Calculated properties

When WPtBaO6 (space group #149) is calculated with evGW@r2SCAN, the calculated minimum direct energy gap is 4.025 eV. When half-Heusler BiRhTi is calculated with PET-OMat-S (machine-learned potential) (remark: without LO-TO splitting), the maximum zone-center phonon frequency (no LO-TO splitting) is 200 cm⁻¹. We ran HSE06 on TlLi3 (space group #225) (at 4.5 GPa) and found that its calculated band gap Eg is 0.00 eV. In the lab, unstrained VPt (P4/mmm) shows a volume of 14.08 Å³/atom (diffraction). When VPt (space group P4/mmm) (+1% biaxial strain in the (001) plane) is calculated with PBEsol, the volume is 14.0 Å^3/atom.